With GGA-PBEsol, we obtain for Mn₆RuPtC₂ (P4/mmm, #123) (same cell size and shape as Mn₆RuPtN₂) (remark: doubtful) a density of states within about 0.2 eV of the Fermi level of 0.735 states/eV per atom, a spin polarisation near the Fermi level of 11.17 % and a largest spin moment on one atom of 2.963 μB.
Calculations on ordered Nb₀.₂₅Ta₀.₇₅Si (Pmm2, #25) with GGA-PBEsol yield a density of states within about 0.2 eV of the Fermi level of 0.374 states/eV per atom.
Calculations on TiCoPtAl (Pmmm) with GGA-PBE yield a density of states within about 0.2 eV of the Fermi level of 0.897 states/eV per atom and a mean Fermi velocity of 2.576 10⁵ m/s.
Calculations on ordered Ta₀.₅Nb₀.₅S₂ (P-6m2, #187) with PW91 yield a density of states within about 0.2 eV of the Fermi level of 0.805 states/eV per atom.
Calculations on ordered Zr₀.₅Ti₀.₅Si₂ (F222, #22) (+1.12% shear, axes [010] and [100]) with GGA-PBE yield a density of states within about 0.2 eV of the Fermi level of 0.364 states/eV per atom, an energy relative to the unstrained cell of 0.591 meV/atom and a shear stress of 1.077 GPa.
With GGA-PBE, we obtain for a sheet of TaSnS4 (-1.2% biaxial strain in its plane) a density of states within about 0.2 eV of the Fermi level of 0.432 states/eV per atom and a mean in-plane stress, positive in tension of -0.979 N/m.
With r²SCAN, we obtain for body-centered cubic tantalum (+2% (001) biaxial strain, out-of-plane dimension fixed) a density of states within about 0.2 eV of the Fermi level of 1.334 states/eV per atom and a mean Fermi velocity of 5.762 10⁵ m/s.
Calculations on HgGeO₃ (R32, #155) (under biaxial strain of -1% in the (0001) plane) with GGA-PBEsol (remark: doubtful) yield a density of states within about 0.2 eV of the Fermi level of 0.035 states/eV per atom.
With GGA-PBEsol, we obtain for CoAl₃ (R-3m, #166) a density of states within about 0.2 eV of the Fermi level of 0.507 states/eV per atom, a mean Fermi velocity of 5.141 10⁵ m/s, a spin polarisation near the Fermi level of -21.02 % and a largest spin moment on one atom of 0.598 μB.
Calculations on ordered PtIrSi₀.₅Ge₁.₅ (Pm, #6) with GGA-PBE yield a density of states within about 0.2 eV of the Fermi level of 0.156 states/eV per atom.
Calculations on MoSn₂S₂Se₄ (P-3m1, #164) (under 3 GPa pressure) with rSCAN (remark: doubtful) yield a density of states within about 0.2 eV of the Fermi level of 0.179 states/eV per atom.
Calculations on CsLiCuF₄ (P4/mmm, #123) with rVV10 yield a density of states within about 0.2 eV of the Fermi level of 0.130 states/eV per atom, a spin polarisation near the Fermi level of -99.15 % and a largest spin moment on one atom of 0.714 μB.
With PBE+D3(BJ), we obtain for MoReS₄ (P-6m2, #187) (under 8 GPa pressure) a density of states within about 0.2 eV of the Fermi level of 0.453 states/eV per atom.
With vdW-DF, we obtain for fcc titanium a density of states within about 0.2 eV of the Fermi level of 1.782 states/eV per atom, a mean Fermi velocity of 3.317 10⁵ m/s, a shear modulus (Hill average) of 34.10 GPa, a Young's modulus (Hill average) of 92.35 GPa, an elastic constant C11 of 126.2 GPa and an elastic constant C12 of 95.01 GPa. Measurements on Ti (P63/mmc) find a Young's modulus of 116 GPa (ultrasonic pulse-echo). Measurements on Ti (phase not stated) find a shear modulus of 44 GPa (listed as C44 of isotropic polycrystal).
Calculations on InAlB2Sb4 (Cm) (-1% biaxial strain in the (001) plane) with GGA-PBEsol yield a density of states within about 0.2 eV of the Fermi level of 0.133 states/eV per atom, an energy relative to the unstrained cell of 1.794 meV/atom and a mean in-plane stress, positive in tension of -1.198 GPa.
With revTPSS, we obtain for TaTi₃Si₄ (Pmmm, #47) a density of states within about 0.2 eV of the Fermi level of 0.565 states/eV per atom.
With r²SCAN, we obtain for a 2D sheet of VSn₂S₆ (ε_biax = +2% in plane) a density of states within about 0.2 eV of the Fermi level of 0.108 states/eV per atom, a spin polarisation near the Fermi level of 98.15 % and a largest spin moment on one atom of 1.093 μB.
With GGA-PBE, we obtain for V₂Ti₂CN₃ (Pmm2, #25) a density of states within about 0.2 eV of the Fermi level of 0.551 states/eV per atom.
Calculations on GaBAs₂ (P-4m2, #115) (same cell size and shape as GaBP₂) with GGA-PBEsol yield a density of states within about 0.2 eV of the Fermi level of 0.013 states/eV per atom, a shear modulus (Hill average) of 69.62 GPa, a Young's modulus (Hill average) of 183.9 GPa, an elastic constant C11 of 280.8 GPa, an elastic constant C12 of 86.83 GPa and an elastic constant C13 of 134.3 GPa.
Calculations on Ba2RuTaO6 (P4/mmm) (+3.6% biaxial strain in the (001) plane) with GGA-PBE yield a density of states within about 0.2 eV of the Fermi level of 0.275 states/eV per atom, a spin polarisation near the Fermi level of -55.01 % and a largest spin moment on one atom of 0.741 μB.
Calculations on Mo₂Fe (Fmmm, #69) (uniaxially strained by +1% along [001]) with GGA-PBE yield a density of states within about 0.2 eV of the Fermi level of 0.697 states/eV per atom, a mean Fermi velocity of 5.232 10⁵ m/s, a spin polarisation near the Fermi level of 6.54 %, a largest spin moment on one atom of 2.238 μB, an energy relative to the unstrained cell of 0.932 meV/atom and a uniaxial stress, positive in tension of 2.364 GPa.
Calculations on Li3Mg3Ag2 (Amm2) (+2% biaxial strain in the (001) plane, other dimensions held) with GGA-PBEsol yield a density of states within about 0.2 eV of the Fermi level of 0.361 states/eV per atom, an energy relative to the unstrained cell of 3.889 meV/atom and a mean in-plane stress, positive in tension of 1.806 GPa.
With GGA-PBEsol, we obtain for InGa2N2As (Imm2) a density of states within about 0.2 eV of the Fermi level of 0.158 states/eV per atom.
With GGA-PBE, we obtain for VO2 (P42/mnm) (on the lattice of SnO2) a density of states within about 0.2 eV of the Fermi level of 1.083 states/eV per atom, a spin polarisation near the Fermi level of 100 % and a largest spin moment on one atom of 1.228 μB.
Calculations on Co₇Ni (Pmm2, #25) (under biaxial strain of -0.75% in the (001) plane) with WC yield a density of states within about 0.2 eV of the Fermi level of 0.828 states/eV per atom, a spin polarisation near the Fermi level of -60.53 % and a largest spin moment on one atom of 1.656 μB.
Calculations on Ta₂W₃CN₄ (P3m1, #156) with r2SCAN+rVV10 yield a density of states within about 0.2 eV of the Fermi level of 0.399 states/eV per atom.
Calculations on PbSiGe₂ (R3m, #160) with WC yield a density of states within about 0.2 eV of the Fermi level of 0.164 states/eV per atom and a mean Fermi velocity of 6.181 10⁵ m/s.
With rev-vdW-DF2, we obtain for PtSeS (P3m1, #156) (+3% (0001) biaxial strain, out-of-plane dimension fixed) a density of states within about 0.2 eV of the Fermi level of 0.177 states/eV per atom, an energy relative to the unstrained cell of 24.88 meV/atom and a mean in-plane stress, positive in tension of 6.497 GPa.
With GGA-PBEsol, we obtain for MnCo₄Ni₃ (P-4m2, #115) (under biaxial strain of +1.5% in the (100) plane) a density of states within about 0.2 eV of the Fermi level of 0.970 states/eV per atom, a spin polarisation near the Fermi level of -37.82 %, a largest spin moment on one atom of 3.074 μB, an energy relative to the unstrained cell of 3.628 meV/atom and a mean in-plane stress, positive in tension of 3.647 GPa.
With GGA-PBE, we obtain for Al2Au (I4/mcm) (+1.5% biaxial strain in the (110) plane) a density of states within about 0.2 eV of the Fermi level of 0.360 states/eV per atom.
Calculations on ordered Cd₁.₅Zn₁.₅CSe (Cmm2, #35) (same cell size and shape as Cd₃Zn₃C₂Te₂) with GGA-PBEsol yield a density of states within about 0.2 eV of the Fermi level of 0.209 states/eV per atom.
Calculations on KHg₂ (Imma, #74) with GGA-PBE yield a density of states within about 0.2 eV of the Fermi level of 0.512 states/eV per atom.